DFT-PBE predicts that N substituting for O (site 3 of 3) in GeSi2O6 (space group C2) (2.78% N) has an a-axis lattice constant of 8.813 angstrom, a lattice constant b of 5.010 angstrom, a c of 5.578 angstrom, an average bond length at the dopant site (2 nearest neighbors) of 1.780 angstrom and a ΔV/V (per-atom volumes) of 0.397 %.
DFT-PBEsol gives Sn substituting for Sb in Al4SbP3 (space group P-43m) (1 in 4) an a-axis lattice constant of 5.644 angstrom, an average bond length at the dopant site (4 nearest neighbors) of 2.566 angstrom and a ΔV/V (per-atom volumes) of 0.119 %.
DFT-PBE gives Sb substituting for Zr (site 1 of 2) in HfZr3O8 (space group Pmm2) (1 in 6) an a-axis lattice constant of 3.603 angstrom, a lattice constant b of 7.316 angstrom, a c of 5.321 angstrom, an average bond length at the dopant site (4 nearest neighbors) of 2.114 angstrom and a ΔV/V (per-atom volumes) of 1.926 %.
DFT-PBE gives rutile GeO2 (space group P42/mnm) an a-axis lattice constant of 4.480 angstrom, a c of 2.905 angstrom, a density of 5.959 g cm⁻³, an avg. NN distance rNN of 1.898 angstrom and a smallest interatomic separation of 1.898 angstrom. When GeO2 (P42/mnm) is measured, a = 4.407, c = 2.862 Å (diffraction) and the density is 6.24 g/cm³ (tetragonal).